[DFT (PBEsol)] NaZn2AlS4 (space group I-42m): formation energy = -0.97 eV/atom
[MACE-MPA-0 (machine-learned potential)] ordered In0.8Al0.2N (space group R3m): formation energy = -0.18 eV/atom
[DFT (r2SCAN)] CaAl2GaSi (space group I4mm): formation energy = -0.31 eV/atom
[RPA@r2SCAN] VGa (space group Cmcm): formation energy = -0.20 eV/atom
[PET-OMAD-S (machine-learned potential)] BaMgSi3 (space group I-4m2) (remark: doubtful: it relaxed to a cell whose proportions differ from the given one's by over 8%): formation energy = -0.22 eV/atom
[DFT (PBEsol)] Pd8SiGe3 (space group I4mm): formation energy = -0.56 eV/atom
[BLYP] AlHfTaO6 (space group P4_2nm) (remark: doubtful: it includes the strain energy of another functional's geometry): formation energy = -3.28 eV/atom
[RPA@r2SCAN] hexagonal ZrO (space group P-62m): formation energy = -2.86 eV/atom
[DFT (PBEsol)] A15 V3Pb (space group Pm-3n): formation energy = 0.20 eV/atom
[SevenNet-0 (machine-learned potential)] Pt2CuAl (space group P4/mmm): formation energy = -0.70 eV/atom
[PBEsol+SOC] CsLiCu2Br4 (space group I222) (remark: doubtful: it includes the strain energy of another functional's geometry): formation energy = -1.04 eV/atom
[hybrid DFT (HSE06)] CaAg3Au2 (space group Imm2): formation energy = -0.30 eV/atom
[DFT (r2SCAN)] MgTaNi2 (space group Fm-3m): formation energy = -0.15 eV/atom
[optB88-vdW] Hf3S4Se2 (space group Cm) (remark: doubtful: it includes the strain energy of another functional's geometry): formation energy = -1.66 eV/atom
[MS2] potassium tantalate (space group Cmmm) (remark: doubtful: it includes the strain energy of another functional's geometry): formation energy = -2.75 eV/atom; vs expt.: KTaO3 (perovskite, Pm-3m): formation enthalpy = -1408 kJ/mol (powder, calorimetry)
[WC] SrAl2Ge2O8 (space group P-3) (remark: doubtful: it includes the strain energy of another functional's geometry): formation energy = -2.45 eV/atom
[hybrid DFT (HSE06)] BaCaCd2Ag2 (space group P-3m1): formation energy = -0.30 eV/atom
[r2SCAN+D3(BJ)-ATM] Ga4Te3Se3 (space group P1): formation energy = -0.54 eV/atom
[DFT (PBEsol)] Hf3Zn2In (space group P4/mmm): formation energy = -0.20 eV/atom
[SevenNet-0 (machine-learned potential)] Ti5MoCN5 (space group P3m1): formation energy = -1.39 eV/atom
[HSE06+D3(BJ)] ZrSe2I2 (space group C2/m): formation energy = -1.22 eV/atom
[PET-OMAD-S (machine-learned potential)] ordered Sn0.1Si0.9 (space group Imm2): formation energy = 0.05 eV/atom
[hybrid DFT (HSE06)] FeCu4S4 (space group I-42m): formation energy = -0.38 eV/atom
[r2SCAN+D3(BJ)+SOC] ordered In0.8Al0.2Sb (space group I-4) (remark: doubtful: it includes the strain energy of another functional's geometry): formation energy = -0.22 eV/atom